Crystal & Symmetry & Case & Theory & Remark & Result & measured \\
\hline
BaSrPt8B2 & P6/mmm & Ga substituting for B, 1 in 6 & DFT-r2SCAN & - & unit-cell parameter a 5.614 Å; c lattice constant 7.648 Å; average distance from the impurity site to the 6 nearest atoms 2.431 Å; volumetric strain based on volume per atom 2.323 % & - \\
ZrTi2VN4 & R-3m & - & MACE-MPA-0 (machine-learned potential) & - & formation energy -1.55 eV atom⁻¹ & - \\
Ni$_{2}$TlSe$_{2}$ & I4/mmm, no. 139 & neutral selenium antisite on the nickel site (SeNi), relative to the pure elements, supercell of 25 atoms & PET-OMat-S (machine-learned potential) & - & E$_{form}$ 0.96 eV & - \\
Ti2Pd3Ag & P4/mmm & (101) surface, 11.0 Å film & DFT-HSE06 & - & calculated band gap E$_{g}$ 0.00 eV & - \\
V$_{2}$Ni$_{9}$Ge & P4/mmm, no. 123 & neutral nickel vacancy defect (Va$_{Ni}$) (site 2 of 4), relative to the pure elements, supercell of 48 atoms & r2SCAN+rVV10 & doubtful: it includes the strain energy of another functional's geometry & E$_{form}$ 2.07 eV & - \\
RaMg$_{2}$S$_{3}$ & Immm, no. 71 & substitutional chlorine on the sulfur site (ClS) (6-fold site), 1-in-27 replacement & r2SCAN+D3(BJ)-ATM & - & calculated largest spacing between adjacent energy levels near the Fermi level 2.711 eV; calculated gap between the highest occupied and lowest unoccupied levels 0.000 eV & - \\
zincblende beryllium polonide(110) surface & F$\bar{4}$3m, no. 216 & 6.2 Å thick & DFT-HSE06 & - & EA 3.81 eV & - \\
Pt$_{7}$Ag$_{5}$(001) surface & C2/m, no. 12 & 20.6 Å thick & DFT-HSE06 & doubtful: it includes the strain energy of another functional's geometry & surface energy γ 1.29 J/m2 & - \\
Na$_{2}$CdSiSeS$_{3}$ & Cm, no. 8 & - & DFT-r2SCAN & - & hole effective mass m$_{h}$* harmonically averaged over directions 0.956 m₀; ΔE$_{mix}$ vs. I$\bar{4}$2m Na$_{2}$CdSiSe$_{4}$ and I$\bar{4}$2m Na$_{2}$CdSiS$_{4}$ 1.775 meV atom⁻¹ & - \\
NbPd$_{5}$Zn & P4/mmm, no. 123 & neutral palladium antisite on the zinc site (PdZn), relative to the pure elements, supercell of 28 atoms & r2SCAN+rVV10 & - & E$_{form}$ 2.30 eV & - \\
AuAl$_{7}$ & Fm$\bar{3}$m, no. 225 & - & DFT-r2SCAN & - & unit-cell parameter a 7.982 Å & - \\
FeNb2S6 & - & sheet & DFT-HSE06 & - & largest single-site spin moment (m$_{max}$) 3.005 Bohr magnetons & - \\
Ta$_{3}$W$_{3}$Mo$_{2}$ & Amm2, no. 38 & substitutional niobium on the tantalum site (NbTa) (next to 2 Mo, 2 Ta and 4 W), 1-in-12 replacement & DFT-r2SCAN & - & unit-cell parameter a 4.533 Å; length of lattice vector b 9.070 Å; c lattice constant 6.404 Å; average distance from the impurity site to the 8 nearest atoms 2.772 Å; volumetric strain based on volume per atom 0.009 % & - \\
Ba$_{2}$MgAg$_{3}$Zn$_{4}$ & C222, no. 21 & substitutional aluminum on the zinc site (AlZn) (site 1 of 3), 1-in-12 replacement & SOGGA & doubtful: it includes the strain energy of another functional's geometry & substitution energy E$_{sub}$ -0.16 eV & - \\
Sb$_{4}$Te$_{3}$SeBr$_{4}$ & P3m1, no. 156 & - & rVV10 & - & conduction-band effective mass 0.22 m₀ & - \\
Pd$_{2}$AuGa$_{2}$(100) surface & P4/mbm, no. 127 & 3.6 Å thick & HSE03+SOC & - & calculated band gap E$_{g}$ 0.00 eV & - \\
SrNiSiN & P4/nmm, no. 129 & - & DFT-r2SCAN & - & volume per atom 15.5 Å3/atom & - \\
CsKZn2As2 & P-3m1 & (11-20) surface, 6.3 Å film & r2SCAN+D4+SOC & doubtful: it includes the strain energy of another functional's geometry & surface energy γ 0.49 J/m2 & - \\
SrCa$_{3}$Zr$_{4}$N$_{8}$ & C2/m, no. 12 & - & MACE-MPA-0 (machine-learned potential) & - & isotropic shear modulus μ (Hill approximation) 106.1 GPa; VRH Young's modulus 259.0 GPa; frequency of the highest optical mode at Γ in the computed cell 609.2 cm^-1; Poisson's ratio ν$_{H}$ in the Hill approximation 0.221; v$_{L}$ (polycrystal) 7.548 km s⁻¹; isotropic aggregate V$_{S}$ 4.518 km s⁻¹ & - \\
La$_{6}$CoZn$_{2}$ & P$\bar{6}$2m, no. 189 & neutral native cobalt interstitial (Co$_{i}$), relative to the pure elements, supercell of 27 atoms & DFT-HSE06 & doubtful: it includes the strain energy of another functional's geometry & E$_{form}$ 0.70 eV & - \\
Sr2GeO4 & Fddd & (010) surface, 13.0 Å film & r2SCAN+D3(BJ)-ATM & - & VBM depth below vacuum 5.44 eV & - \\
Ca2Au4Ga3Sn & P-4m2 & neutral Sn-on-Ga antisite (4-fold site), 30-atom cell & r2SCAN+SOC & - & electronic density of states near the Fermi level (within about 0.4 eV) 0.374 states/eV per atom & - \\
Ba$_{2}$Au$_{2}$SnAs(11$\bar{2}$0) surface & P$\bar{6}$m2, no. 187 & 4.6 Å thick & DFT-HSE06 & - & vacuum work function 3.50 eV & - \\
perovskite calcium titanate & Pnma, no. 62 & substitutional cerium on the calcium site (CeCa), 1-in-8 replacement & DFT-HSE06 & doubtful: the moment doesn't fit the electron count, so bands are partly filled on this k-mesh & calculated largest spacing between adjacent energy levels near the Fermi level 2.620 eV; calculated gap between the highest occupied and lowest unoccupied levels 0.000 eV; net magnetic moment of the simulation cell (spin only) 1.25 Bohr magnetons; largest single-site spin moment (m$_{max}$) 0.934 Bohr magnetons & undoped CaTiO3 (Pnma): band gap = 3.2 eV (powder, 295 K, UV-vis absorption) \\